Calculated properties

Compound  Space group  System  Functional  Remark  Result  lab value
Ta3NbN4O4  Cm  -  rSCAN  -  enthalpy of formation -2.08 eV atom⁻¹  -
CsAgO  I4/mmm  -  DFT-PBEsol  -  volume per atom 26.3 Å^3/atom  volume 26.96 Å³/atom (diffraction)
ordered Ga0.125Sc0.75In0.125N  C2/m  -  WC  -  hole effective mass m_h* harmonically averaged over directions 0.328 m_e  -
RbLiSO4  P63  -  DFT-PBE  -  volume per atom 15.7 Å^3/atom  RbLiSO4 (P21/c): volume 15.01 Å³/atom (diffraction)
Hg7SeSTe5  Cm  -  SCAN  doubtful: it includes the strain energy of another functional's geometry  enthalpy of formation -0.16 eV atom⁻¹  -
rutile titania  P42/mnm  -  DFT-PBEsol  -  calculated band gap E_g 1.86 eV  band gap 3.1 eV (rutile, bulk)
In4GaAlN6  Cm  -  GW (G₀W₀@PBE)  -  calculated band gap E_g 1.17 eV  -
InBP2  P-4m2  +1.5% biaxial strain in the (001) plane  DFT-r2SCAN  -  volume per atom 18.2 Å^3/atom  -